Computed values

Formula; Space group; Case; Theory; Remark; Result; measured
TaMoC2; P-6m2; 4 + 4 superlattice; optB88-vdW; -; density of states within about 0.4 eV of the Fermi level 0.500 states/eV per atom; -
chalcopyrite CuInSe2; -; -; HSEsol; -; calculated band gap 0.66 eV; band gap 1.05 eV (optical absorption)
ReTe2; P63/mmc; -; rev-vdW-DF2; -; calculated band gap 0.00 eV; -
At2 Sn1; -; freestanding sheet, bilayer, 0° twist, At atop At; sX-LDA; -; ionization energy 6.02 eV; -
YTaS4; P2/m; -; DFT (LDA); doubtful: it includes the strain energy of another functional's geometry; formation energy -1.45 eV/atom; -
Co2 Cu1 Pd1 Pt1 Si1; Pmm2; (3,3) superlattice; BEEF-vdW; -; "density of states within about 0.4 eV of the Fermi level 0.979 states/eV per atom; spin polarisation near the Fermi level -60.42 %; largest spin moment on one atom 1.909 μB"; -
Bi2 Cu1 In4 Ni1 Pd2; P3m1; (2,2) superlattice; mBEEF; -; density of states within about 0.4 eV of the Fermi level 0.439 states/eV per atom; -
Fe3 Pt1; Pmmn; -; PET-OMat-S (machine-learned potential); -; elastic Debye temperature 366.5 K; -
antiperovskite AlY3C; -; -; r²SCAN+D3(BJ)-ATM; -; formation energy -0.58 eV/atom; -
Ag4InGa; Amm2; 1 + 1 superlattice; hybrid DFT (HSE06); -; density of states within about 0.4 eV of the Fermi level 0.245 states/eV per atom; -
Ba2 Co1 Fe1 La4; R3m; (2,2) superlattice; MACE-MPA-0 (machine-learned potential); -; formation energy 0.04 eV/atom; -
Al1 Ta4 Ti1 W2; P4/mmm; (1,1) superlattice; MS-B86bl; -; density of states within about 0.4 eV of the Fermi level 0.876 states/eV per atom; -
Co1 Ge1 Ti1; Pnma; -; DFT (LDA); -; density of states within about 0.4 eV of the Fermi level 0.771 states/eV per atom; -
Nb2 S1 Se1; Pmm2; (2,2) superlattice; SOGGA; -; density of states within about 0.4 eV of the Fermi level 0.622 states/eV per atom; -
Ge1 O4 Si1; P21; (2,2) superlattice; DFT (LDA); -; calculated band gap 4.20 eV; -
MoAsP; Pmc21; 1 + 1 superlattice; PET-OMAD-S (machine-learned potential); -; formation energy -0.42 eV/atom; -
Ca2PN3; Cmc21; -; RS-DDH; -; median energy of the optical transitions 9.851 eV; -
Ba2 K1 P2 Rb1; P-4m2; (1,1) superlattice; DFT-PBEsol; -; formation energy -0.65 eV/atom; -
CaTlSCl; -; sheet, two layers, parallel, Tl over S; rev-vdW-DF2; -; binding energy of the two layers 0.166 J/m²; -
Si1 Zr2; I4/mcm; -; hybrid DFT (HSE06); -; density of states within about 0.4 eV of the Fermi level 0.392 states/eV per atom; -
Hg1 In4 Se1 Te2; P2/m; -; DFT (r2SCAN); -; calculated band gap 0.00 eV; -
Mo1 Pd1 Pt1; Cmmm; (1,1) superlattice; DFT (r2SCAN); -; "density 14.60 g/cm³; mean distance to the nearest neighbour 2.733 Å; lattice constant a 3.890 Å; lattice constant b 11.93 Å; lattice constant c 3.897 Å; mean distance from Pd to its 12 nearest neighbours 2.788 Å"; -
Au1 Cu1 Rh2 Ta2; P4mm; (2,2) superlattice; DFT (r2SCAN); -; formation energy -0.34 eV/atom; -
Mg1 Mn1 Se2; P4/nmm; (2,2) superlattice; hybrid DFT (HSE06); not the ground state; net magnetic moment 1.25 μB/atom; -